Formula; Space group; System; Functional; Remark; Result; experiment
Ca3Cu2NiSn3; No. 44; -; GGA-PBE; -; largest single-site spin moment (m_max) 0.000 μB; -
VNbO4; No. 44; -; GGA-PBEsol; -; largest single-site spin moment (m_max) 1.540 μB; -
perovskite RbMnF3; No. 221; -; LDA+U; -; largest single-site spin moment (m_max) 4.617 μB; -
TiFe5Co6; No. 10; +0.75% shear strain between [001] and [010]; LDA; -; "largest single-site spin moment (m_max) 2.580 μB; strain-induced change in total energy 0.233 meV/atom; shearing stress 0.944 GPa"; -
Fe9Au2Zn; Pmmm; -; GGA-PBE; -; largest single-site spin moment (m_max) 2.750 μB; -
cobalt blue (CoAl2O4); -; -; HSE06; not the ground state; largest single-site spin moment (m_max) 2.506 μB; ordered moment = 1.9 μB (spinel, for Co, collinear, along [001])
ZnMnSeS; No. 156; -0.8% biaxial strain in the (0001) plane; GGA-PBE; -; "largest single-site spin moment (m_max) 4.253 μB; strain-induced change in total energy 1.075 meV/atom; ⟨σ∥⟩ (tension positive) -0.799 GPa"; -
Sr2OsGaO6; No. 225; -; GGA-PBEsol; not the ground state; largest single-site spin moment (m_max) 1.182 μB; -
CuCrSnS4; No. 74; +4.5% shear strain between [100] and [001]; GGA-PBEsol; -; "largest single-site spin moment (m_max) 2.520 μB; strain-induced change in total energy 5.874 meV/atom; shearing stress 2.276 GPa"; -
LaNiAs; No. 194; -; GGA-PBE; -; largest single-site spin moment (m_max) 0.000 μB; -
ZnNiO2; R-3m; -; BLYP; -; largest single-site spin moment (m_max) 1.527 μB; -
MnCrO4; -; 2D form, on the lattice of FeCrO4; WC; doubtful; largest single-site spin moment (m_max) 2.750 μB; -
GdCo4Al; P6/mmm; -; PBE+U; -; largest single-site spin moment (m_max) 7.030 μB; -
GdCo3Ga9; No. 155; -; PBE+U; -; largest single-site spin moment (m_max) 6.930 μB; -
AgCrSeTe; No. 160; +3% biaxial strain in the (0001) plane, other dimensions held; LDA; -; "largest single-site spin moment (m_max) 2.869 μB; ⟨σ∥⟩ (tension positive) 3.681 GPa"; -
Ge2MoCrTe6; -; sheet; r²SCAN; -; largest single-site spin moment (m_max) 3.091 μB; -
Ti2Cl3I3; Pm; -; PBE+D3(BJ); -; largest single-site spin moment (m_max) 0.119 μB; -
La2FeAlO6; No. 47; -; vdW-DF-C09; doubtful; largest single-site spin moment (m_max) 2.147 μB; -
HfZrCrN3; No. 156; -; HSEsol; -; largest single-site spin moment (m_max) 2.706 μB; -
CuRh2O4; No. 227; -1.5% uniaxial strain along [110]; AM05; -; largest single-site spin moment (m_max) 0.140 μB; CuRh2O4 (I41/amd): ordered moment = 0.56 μB (for Cu, reduced by quantum fluctuations, at 4 K, by neutron diffraction, on a powder)
Sr2MnGa3O8; No. 4; -; r²SCAN; -; largest single-site spin moment (m_max) 3.620 μB; -
EuLi2Ag3; Cmmm; -; GGA-PBEsol; -; largest single-site spin moment (m_max) 6.590 μB; -
Sr3ZrOsO7; No. 107; -; r2SCAN+rVV10; doubtful; largest single-site spin moment (m_max) 0.957 μB; -
Mn2AsCl; P4mm; +2.4% biaxial strain in the (001) plane, other dimensions held; GGA-PBE; -; largest single-site spin moment (m_max) 4.172 μB; -